Computed values

| Compound | Symmetry | System | lab value | Functional | Remark | Result |
|---|---|---|---|---|---|---|
| Y4Au3Zn | P4/mmm | - | - | HSE06 | - | atomic volume 23 Å^3/atom |
| Al<sub>2</sub>GaN<sub>2</sub>P | P3m1, #156 | -2.25% axial strain in the [11-20] direction | - | HSE06 | - | calculated band gap E<sub>g</sub> 0.0 eV |
| SbGaSSe<sub>2</sub> | R3m, #160 | - | - | HSE06+D3 | - | min. optical phonon freq. at Γ (imag. as negative) 26.75 1/cm |
| Ba<sub>4</sub>SbAs | P4/mmm, #123 | - | - | r²SCAN+SOC | - | atomic volume 43 Å^3/atom |
| AgYSSe | R-3m, #166 | - | - | PBEsol | - | min. optical phonon freq. at Γ (imag. as negative) 50.73 1/cm; mean electronic dielectric constant ε<sub>∞</sub> 8.944; long-wavelength index of refraction (isotropic average) 2.991; n<sub>e</sub> − n<sub>o</sub> 0.017 |
| Al<sub>2</sub>In<sub>3</sub>NAs<sub>4</sub> | Imm2, #44 | - | - | SevenNet-l3i5 (machine-learned potential) | - | min. optical phonon freq. at Γ (imag. as negative) 50.20 1/cm |
| GaIn<sub>2</sub>P<sub>2</sub>As | C2, #5 | - | - | OFR2 | doubtful: it includes the strain energy of another functional's geometry | mixing energy relative to Ga<sub>3</sub>P<sub>2</sub>As and In<sub>3</sub>P<sub>2</sub>As in the C222 structure 12.49 meV/atom |
| tantalum niobium molybdenum phosphide TaNbMoP<sub>3</sub> | Cm, #8 | - | - | r2SCAN | - | electron-phonon resistivity at 300 K 23 uOhm cm |
| 312 MAX phase Ti<sub>3</sub>C<sub>2</sub>Ge | - | (0001) in-plane biaxial strain of +0.8% | unstrained Ti3C2Ge (P63/mmc): resistivity 26 μΩ cm (295 K) | PBEsol | - | electron-phonon resistivity at 300 K 15 uOhm cm |
| Zr-Cd-Cu compound ZrCdCu | P-6m2, #187 | - | - | MACE-MPA-0 (machine-learned potential) | - | single-crystal elastic constant C44 32.51 GPa; ν<sub>VRH</sub> 0.317; longitudinal wave velocity of the polycrystalline aggregate 4.306 km/s; transverse wave speed c<sub>T</sub> in a polycrystalline solid 2.228 km/s; θ<sub>D</sub>^el 281.5 K |
| MgScNO | Pmma | - | - | r2SCAN | - | ρ<sub>calc</sub> 3.340 g/cm^3; average nearest-neighbor distance 2.055 Å; lattice parameter a 4.392 Å; lattice parameter b 3.728 Å; cell length c 6.028 Å; mean bond length between the Sc site and its 4 nearest neighbours 2.122 Å |
| MgVGe | P4/nmm | at 6 GPa | - | r²SCAN+SOC | - | atomic volume 16 Å^3/atom |
| Rb4HCl3 | Cmmm | - | - | LDA | - | calculated band gap E<sub>g</sub> 3.3 eV |
| barium lanthanum bismuth oxide Ba<sub>2</sub>LaBiO<sub>6</sub> | C2/m, #12 | uniaxial [010] strain of -4.5%, laterally clamped | unstrained Ba2LaBiO6 (monoclinic double perovskite, C2/m): optical gap 1.77 eV (powder, diffuse reflectance) | MGGAC | - | calculated band gap E<sub>g</sub> 3.5 eV |
| TiTaAgAl | Pmmm | - | - | HSE06 | - | calculated band gap E<sub>g</sub> 0.0 eV |
| magnesium orthovanadate | Cmce, #64 | (100) in-plane biaxial strain of +1% | unstrained Mg3V2O8 (Cmce): static permittivity 7.9 (ceramic, microwave frequency, sintered at 950 C) | PBEsol | - | static dielectric constant κ 10 |